Calculated properties

| formula | space group | case | functional | remark | result | measured |
|---|---|---|---|---|---|---|
| Ta$_3$As | I-4 | - | DFT-PBEsol | - | wavenumber of the lowest-lying optical phonon at the Brillouin zone centre (negative if imaginary) 62.88 cm^-1 | - |
| Li$_2$EuGeS$_4$ | I-42m | - | optPBE-vdW | - | maximum atom-resolved spin moment 6.611 μB | - |
| Y$_5$PdIn$_4$ (110) surface | P4/mmm | 7.4 Å thick layer | DFT (r2SCAN) | - | E$_{vac}$ − E$_F$ 3.6 eV | - |
| Sc$_2$IrAl | P4/mmm | neutral Sc on the Al site (ScAl), supercell size: 32 atoms | DFT (r2SCAN) | - | electronic density of states near the Fermi level (within about 0.4 eV) 0.581 states/eV per atom | - |
| Ba$_2$Au$_4$Ga$_3$Sb | C222 | La substituting for Ba (LaBa), substitution level 1/6 | PET-MAD-S 1.6 (machine-learned potential) | - | substitutional energy -0.2 eV | - |
| lanthanum lutetium oxide | P3m1 | - | AM05 | - | calculated lowest direct bandgap 4.332 eV | LaLuO3 (Pnma): optical gap = 5.6 eV (at an unstated temperature, on a single crystal) |
| YAlGeO5 | Pbam | Zn substituting for Al, 1 in 4 | DFT-PBEsol | - | substitutional energy 6.2 eV | - |
| NbWMoCo5 | Amm2 | neutral Nb vacancy, 32-atom cell, from the pure elements | SevenNet-l3i5 (machine-learned potential) | - | formation enthalpy 1.8 eV | - |
| Sc$_3$Se (001) surface | Cmcm | 16.9 Å thick layer | r²SCAN+D3(BJ)-ATM+SOC | - | E$_{vac}$ − E$_F$ 3.2 eV | - |
| Hf$_3$Rh$_2$PdAl$_3$ | P31m | neutral Rh on the Al site (RhAl), relative to the pure elements, supercell of 27 atoms | PET-OMat-S (machine-learned potential) | - | formation enthalpy 0.2 eV | - |
| MgZnSiO$_4$ | Cm | - | WC | doubtful | hole conductivity effective mass (directional harmonic mean) 3.344 m0 | - |
| BaCu$_2$In | R-3m | - | PET-OMat-S (machine-learned potential) | - | arithmetic mean of the Voigt and Reuss shear moduli 15.05 GPa; polycrystalline Young's modulus (Hill) 40.55 GPa; elastic constant C$_{11}$ 82.98 GPa; elastic constant C$_{12}$ 49.12 GPa; elastic constant C$_{13}$ 20.51 GPa; elastic constant C$_{33}$ 64.54 GPa | - |
| Ga2B4As3Sb3 | P3m1 | - | hybrid DFT (HSE06) | - | calculated widest gap in the density of states around E$_F$ 0.920 eV; calculated E$_{LUMO}$ − E$_{HOMO}$ 0.920 eV | - |
| MnNiSn (110) surface | F-43m | 4.1 Å thick layer | DFT (r2SCAN) | - | ⟨d$_{NN}$⟩ 2.425 Å; z$_{max}$ − z$_{min}$ of the slab's atomic positions 2.231 Å; minimum nearest-neighbour distance 2.382 Å | - |
| Sr$_2$Zn$_4$In$_3$Ge | C222 | - | DFT (r2SCAN) | - | electronic density of states near the Fermi level (within about 0.4 eV) 0.339 states/eV per atom | - |
| ScHfCu (110) surface | I4mm | 8.9 Å thick layer | DFT (r2SCAN) | - | electronic density of states near the Fermi level (within about 0.2 eV) 0.980 states/eV per atom | - |
| Y$_3$Zr$_3$TaN$_8$ | R-3m | Pb substituting for Zr (PbZr), substitution level 1/12 | SG4 | - | electronic density of states near the Fermi level (within about 0.4 eV) 0.181 states/eV per atom | - |
| MoAl5 | P6322 | Li substituting for Al (site 2 of 3), 10% Li | HISS | - | electronic density of states near the Fermi level (within about 0.4 eV) 0.384 states/eV per atom | - |
| Sc$_4$ZrCu$_5$ | P4/mmm | - | DFT (r2SCAN) | - | electronic density of states near the Fermi level (within about 0.4 eV) 0.815 states/eV per atom | - |
| CaY$_2$Ru | - | (110)-oriented film, thickness ≈ 10 Å, indices referred to the ordered cell, Ba substituted for the outermost Ca | DFT (LDA) | - | calculated bandgap 0.0 eV | - |
| LaAg2Al3 | P6/mmm | - | DFT-PBEsol | - | electronic density of states near the Fermi level (within about 0.4 eV) 0.327 states/eV per atom | - |
| Rh$_2$ZnGe | Fm-3m | - | OFR2 | - | electronic density of states near the Fermi level (within about 0.4 eV) 0.497 states/eV per atom | - |
| KC$_2$N$_2$Br | C2/m | - | DFT-PBEsol | - | cell volume per atom 24 Å³/atom | - |
| wolframite-type indium orthovanadate | - | Ge substituting for In (Ge$_{In}$), substitution level 1/4 | hybrid DFT (HSE06) | - | calculated widest gap in the density of states around E$_F$ 2.688 eV; calculated E$_{LUMO}$ − E$_{HOMO}$ 2.688 eV; total spin moment per cell 1 μB; maximum atom-resolved spin moment 0.833 μB | - |
| K$_2$AuCoO$_4$ (010) surface | Amm2 | 4.4 Å thick layer | hybrid DFT (HSE06) | - | electron affinity χ 0.8 eV | - |
| ordered Zr$_{0.2}$Ti$_{0.8}$ (100) surface | I4/m | 13.1 Å thick layer | PET-MAD-S 1.6 (machine-learned potential) | - | surface energy 1.9 J/m2 | - |
| Cu$_2$Sb$_2$Se$_5$ | - | 2D sheet | DFT (r2SCAN) | - | E$_{vac}$ − E$_F$ 5.6 eV | - |
| HfAu5 | Cmmm | (010) surface, 12.0 Å film | DFT (r2SCAN) | - | electronic density of states near the Fermi level (within about 0.2 eV) 0.482 states/eV per atom | - |
| CsRbBi$_2$S$_4$ | C2 | - | PET-MAD-S 1.6 (machine-learned potential) | - | enthalpy of formation -0.9 eV/atom | - |
| Pt$_4$Cu$_3$Al | C2/m | Au substituting for Pt (AuPt), substitution level 1/16 | hybrid DFT (HSE06) | - | substitutional energy 0.5 eV | - |
| La$_3$NPBi (010) surface | P2$_1$/m | 8.6 Å thick layer | DFT-PBEsol | - | electron affinity χ 2.5 eV | - |
| Ba$_2$TiS$_3$Se (010) surface | Immm | 7.3 Å thick layer | HISS | - | calculated lowest direct bandgap 1.292 eV | - |